First-principles data

Within PBEsol, a 2D sheet of Se4TiZr (+1% biaxial strain in its plane) (remark: doubtful) is found to have a density of states within about 0.2 eV of the Fermi level of 0.150 states/eV per atom.
Within LDA, orthorhombic GeSi2 (Imm2) is found to have a volume of 20.2 Å³ per atom.
rhombohedral Li2NbO6Sb (R-3) (-2% uniaxial strain along [11-20]) was studied in r²SCAN, where its calculated band gap equals 3.38 eV.
monoclinic Ru6Ta5Ti (P2/m) (at 3 GPa) was studied in PET-OMAD-S (machine-learned potential), where its volume equals 15.1 Å³ per atom.
tetragonal Co2RuTa (P4/mmm) (+3.6% shear strain between [110] and [001]) was studied in PBEsol, where its calculated band gap equals 0.00 eV.
Within PBE, Zn2STe (P-4m2) is found to have a density of 4.917 g/cm³, a mean distance to the nearest neighbour of 2.470 Å, a lattice constant a of 4.118 Å, a lattice constant c of 5.784 Å and a mean distance from the Zn site to its 4 nearest neighbours of 2.520 Å.
cubic O6SbSrTa (F-43m) was studied in MACE-MPA-0+D3(BJ) (machine-learned potential), where its volume equals 13.8 Å³ per atom.
trigonal Al6NP5 (P31m) (+2.4% biaxial strain in the (0001) plane, other dimensions held) was studied in PBEsol, where its static dielectric constant equals 11.8.
PtCu2 (P-3m1) was studied in PBE, where its volume equals 13.4 Å³ per atom.
NbO (Pm-3m) was studied in PBEsol, where its lattice constant a equals 4.191 Å, its density equals 7.369 g/cm³, its mean distance to the nearest neighbour equals 2.096 Å, its shortest distance from Nb to its first shell of neighbours equals 2.096 Å and its longest distance from Nb to its first shell of neighbours equals 2.096 Å. When it is measured, a = 4.211 Å (X-ray diffraction) and the density is 7.3 g/cm³ (X-ray).
Within PBEsol, CoNi2Si6 (Immm) (+1% uniaxial strain along [010]) is found to have a calculated band gap of 0.00 eV.
Ge3Si3N8 (Pm) (+3% uniaxial strain along [100]) was studied in CHGNet 0.3.0 (machine-learned potential), where its energy relative to the unstrained cell equals 5.089 meV/atom and its uniaxial stress, positive in tension equals 4.663 GPa.
Within PBE, hexagonal MoSeTe (P-6m2) (-2% biaxial strain in the (0001) plane) (remark: doubtful: the gap is so narrow that the bands may be crossed or inverted) is found to have a calculated smallest direct gap of 0.258 eV.
Within LAK, rhombohedral CrI6Ti (R3) (remark: doubtful: it includes the strain energy of another functional's geometry) is found to have a formation energy of -0.95 eV per atom.
Within PBEsol, a 2D sheet of AlInO3 (on the lattice of GaAlO3) (remark: doubtful) is found to have an ionization potential of 8.49 eV.
Within LDA, monoclinic S3Sb2 (C2/m) is found to have a volume of 22.9 Å³ per atom. In experiments on S3Sb2 (Pnma), the volume is 24.25 Å³/atom (173 K, diffraction).
orthorhombic BaCaO6Zr2 (Cmmm) was studied in r²SCAN, where its hole mass (harmonic mean over directions) equals 1.263 m_e.
Within PBEsol, orthorhombic GeSeSnTe (Pmm2) is found to have a bulk modulus of 43 GPa.
Within PBEsol, trigonal Ag2InSn (P3m1) (-2% biaxial strain in the (0001) plane) is found to have a volume of 20.5 Å³ per atom.
orthorhombic HgSSeZn (Pmm2) (-3% biaxial strain in the (001) plane) was studied in Stillinger-Weber (force field), where its energy relative to the unstrained cell equals 10.63 meV/atom and its mean in-plane stress, positive in tension equals -2.319 GPa.
Within PBE, a 2D sheet of ReSTe (remark: doubtful) is found to have a work function of 3.77 eV.
Within PBEsol, rhombohedral N5Ti3Zr2 (R-3m) (at 6 GPa) is found to have a density of states within about 0.2 eV of the Fermi level of 0.380 states/eV per atom.
Within PBEsol, tetragonal AlTa (P4/mmm) is found to have a density of states within about 0.2 eV of the Fermi level of 0.368 states/eV per atom and a mean Fermi velocity of 5.708 10⁵ m/s.
Within LDA, orthorhombic MoNi2W (Pmm2) (-0.8% biaxial strain in the (100) plane) (remark: doubtful) is found to have a mean Fermi velocity of 3.323 10⁵ m/s.
GaAl2B3N6 (Cm) (-1.5% uniaxial strain along [100]) was studied in HSE06@PBE, where its calculated smallest direct gap equals 5.795 eV.
Within r²SCAN, trigonal CHfMoN (P3m1) (-2.4% biaxial strain in the (0001) plane) is found to have a density of states within about 0.2 eV of the Fermi level of 0.809 states/eV per atom, a mean Fermi velocity of 2.918 10⁵ m/s, an energy relative to the unstrained cell of 14.35 meV/atom and a mean in-plane stress, positive in tension of -6.290 GPa.
rhombohedral CdPbSeTe (R3m) (-2.4% biaxial strain in the (10-10) plane) was studied in PBE, where its volume equals 28.7 Å³ per atom.
hexagonal AsBr2RbSr2 (P-6m2) was studied in PBEsol, where its lowest optical phonon at the zone centre (negative if imaginary) equals 40.14 cm⁻¹.
hexagonal Co6NbTi (P-6m2) was studied in PBEsol, where its spin polarisation near the Fermi level equals -53.34 %.
Within MACE-MPA-0+D3(BJ) (machine-learned potential), tetragonal Al2O6PbSr (I-42m) is found to have a volume of 10.8 Å³ per atom.
double perovskite Ba2FeMoO6 was studied in r²SCAN, where its density of states within about 0.2 eV of the Fermi level equals 0.178 states/eV per atom, its spin polarisation near the Fermi level equals -100 % and its largest spin moment on one atom equals 3.740 μB. In the lab, Ba2FeMoO6 (Fm-3m) shows an ordered moment of 4.1 μB (for Fe, 10 K, neutron powder diffraction).
monoclinic H3TeCCl3 (P21/c) was studied in r2SCAN+rVV10, where its calculated band gap equals 3.32 eV.